{"compound": "L12 scandium trialuminide", "system": "pressurized to 15 GPa", "method": "PET-OMAD-S (machine-learned potential)", "remark": "without LO-TO splitting", "top zone-centre optical mode [1/cm]": 410}
{"compound": "MoAg2", "space_group": "#71", "method": "PBEsol", "remark": "without LO-TO splitting", "top zone-centre optical mode [1/cm]": 181}
{"compound": "Ge2Si", "space_group": "#141", "method": "PBEsol", "remark": "without LO-TO splitting", "top zone-centre optical mode [1/cm]": 398}
{"compound": "fluorite-type strontium chloride", "space_group": "#225", "method": "PBEsol", "remark": "without LO-TO splitting", "top zone-centre optical mode [1/cm]": 181}
{"compound": "wurtzite zinc(II) oxide", "space_group": "#186", "system": "-2.4% biaxial strain parallel to (0001)", "method": "PBEsol", "remark": "without LO-TO splitting", "top zone-centre optical mode [1/cm]": 563, "expt.": "ZnO (P63mc): highest zone-centre phonon 552 cm⁻¹ (the silent B1 mode, at 10 K, by inelastic neutron scattering, on a single crystal)"}
{"compound": "GaAl2N3", "space_group": "P-3m1", "method": "PBEsol", "remark": "without LO-TO splitting", "top zone-centre optical mode [1/cm]": 762}
{"compound": "AuGaO2", "space_group": "#166", "method": "PET-OMat-S (machine-learned potential)", "remark": "without LO-TO splitting", "top zone-centre optical mode [1/cm]": 625}
{"compound": "Al2AsP", "space_group": "#166", "method": "PET-OMAD-S (machine-learned potential)", "remark": "without LO-TO splitting", "top zone-centre optical mode [1/cm]": 322}
{"compound": "AgZnP", "space_group": "#216", "method": "PET-MAD-S 1.6 (machine-learned potential)", "remark": "without LO-TO splitting", "top zone-centre optical mode [1/cm]": 176}
{"compound": "CrC2", "space_group": "P6222", "method": "PBEsol", "remark": "without LO-TO splitting", "top zone-centre optical mode [1/cm]": 734}
{"compound": "geikielite (magnesium metatitanate)", "method": "PBEsol", "remark": "without LO-TO splitting", "top zone-centre optical mode [1/cm]": 702, "expt.": "highest zone-centre phonon 714 cm⁻¹ (powder, 293 K, Raman spectroscopy)"}
{"compound": "chalcopyrite copper indium telluride", "system": "pressurized to 1.5 GPa", "method": "PET-OMAD-S (machine-learned potential)", "remark": "without LO-TO splitting", "top zone-centre optical mode [1/cm]": 196}